We ran r²SCAN on V2SiSb3 (space group #115) and found that its volume is 18.5 Å3/atom.
When L12 CrPt3 (space group Pm-3m) (-1.5% biaxial strain in the (001) plane) is calculated with BEEF-vdW, the volume is 15.0 Å3/atom. As measured, unstrained CrPt3 (Pm-3m) has a volume of 14.52 Å³/atom (diffraction).
We ran r²SCAN on In4GaP4As (space group I-4m2) (at 0.5 GPa) and found that its lowest optical-branch frequency at the BZ center (negative for an imaginary mode) is 48.89 1/cm.
We ran PBEsol on lithium hydrogen selenide (space group #160) and found that its volume is 15.2 Å3/atom.
When K2AgLiTeSe (space group #24) is calculated with BEEF-vdW (remark: doubtful: it includes the strain energy of another functional's geometry), the ΔH_f is -0.91 eV/atom.
We ran rMS-RPBEl on RuO2 (space group P42/mnm) and found that its volume is 10.6 Å3/atom. When it is measured, the volume is 10.45 Å³/atom (diffraction).
We ran HSE06 on K2CoF2Br2 (space group #12) (remark: doubtful: two programs disagree under PBEsol) and found that its computed electronic band gap is 4.71 eV.
When Co3NiGa4Ge4 (space group I-42m) is calculated with PET-OMat-S (machine-learned potential) (remark: not the ground state), the compression modulus is 111 GPa.
We ran LDA on Ru2CuAl (space group #99) and found that its volume is 12.6 Å3/atom.
We ran r²SCAN on HfMoSi (space group #46) and found that its ΔH_f is -0.56 eV/atom.
We ran PET-OMat-S (machine-learned potential) on HfTiIn (space group #129) and found that its compression modulus is 87 GPa.
We ran PBEsol on K3NbO4 (space group #139) (remark: doubtful) and found that its CBM effective mass is 0.40 m0.
When YCo2SiAs (space group I4mm) is calculated with SevenNet-l3i5 (machine-learned potential), the lowest optical-branch frequency at the BZ center (negative for an imaginary mode) is 139.9 1/cm.
When Ta5W2 (space group #166) is calculated with EAM (force field), the compression modulus is 219 GPa.
When PbGe3 (space group P-4m2) is calculated with PBEsol, the compression modulus is 51 GPa.
When Hg4SSe3 (space group #156) is calculated with PBEsol, the VRH shear modulus G is 14.20 GPa, the E_Hill is 39.09 GPa, the second-order elastic constant C11 is 72.79 GPa, the second-order elastic constant C12 is 46.47 GPa, the second-order elastic constant C13 is 38.04 GPa and the second-order elastic constant C33 is 84.84 GPa.